Calculations on LiCaCrF6 (P-31c) with r²SCAN+U yield a lowest Γ-point optical vibrational wavenumber of 95 cm^-1 and a maximum zone-center phonon frequency without the nonanalytic correction of 639 cm^-1.
Calculations on Heusler Co2VGa with r²SCAN yield a lowest Γ-point optical vibrational wavenumber of 226 cm^-1 and a maximum zone-center phonon frequency without the nonanalytic correction of 246 cm^-1.
Calculations on β-divanadium pentoxide with r²SCAN+U yield a lowest Γ-point optical vibrational wavenumber of 89 cm^-1 and a maximum zone-center phonon frequency without the nonanalytic correction of 1102 cm^-1. Experiment gives it a highest zone-centre phonon of 1017 cm⁻¹ (powder, Raman spectroscopy).
With r²SCAN+rVV10, we obtain for CsCdCl3 (cesium cadmium trichloride) (No. 123) a lowest Γ-point optical vibrational wavenumber of -45 cm^-1 and a highest Γ-point phonon frequency including LO–TO splitting of 336 cm^-1.